DFT results

zinc-blende AlN, (110) surface plane, 4.6 Å slab by LDA => electron affinity (EA) 3.68 eV; vs observed: AlN (phase not stated): electron affinity = 1.9 eV (clean surface, approximate)
rutile (TiO2), (100) surface plane, 4.6 Å slab by HSEsol => electron affinity (EA) 4.27 eV; vs observed: TiO2 (rutile, P42/mnm): electron affinity = 4 eV (single crystal, vacuum-reduced n-type, derived using Au work function 4.9 eV, Au Schottky barrier height)
rock-salt ScN, (001) surface plane, 13.5 Å slab by HSE06 (remark: doubtful: differences from other cells or methods may come from unequal k-meshes, smearings or other settings) => calculated E_gap 0.94 eV; vs observed: bulk ScN (Fm-3m): band gap = 0.9 eV
AgCuS in Cmcm, #63, (100) surface plane, 5.8 Å slab by LDA (remark: doubtful: it includes the strain energy of another functional's geometry) => specific surface energy 0.49 J/m2
SrHg in Pm-3m, (110) surface, 14.2 Å film by PBE => vacuum work function 2.85 eV
AlPO4 in I-4 by PBEsol => volume per atom 15.6 A^3/atom; vs observed: AlPO4 (P3121): volume = 12.86 Å³/atom (diffraction)
TiVGe4 in F222, #22 by PBE => volume per atom 15.5 A^3/atom
CdCl2 in R-3m, #166 by HSE06@PBE => calculated E_gap 4.75 eV; vs observed: band gap = 6.4 eV (single crystal, near-normal-incidence reflectance)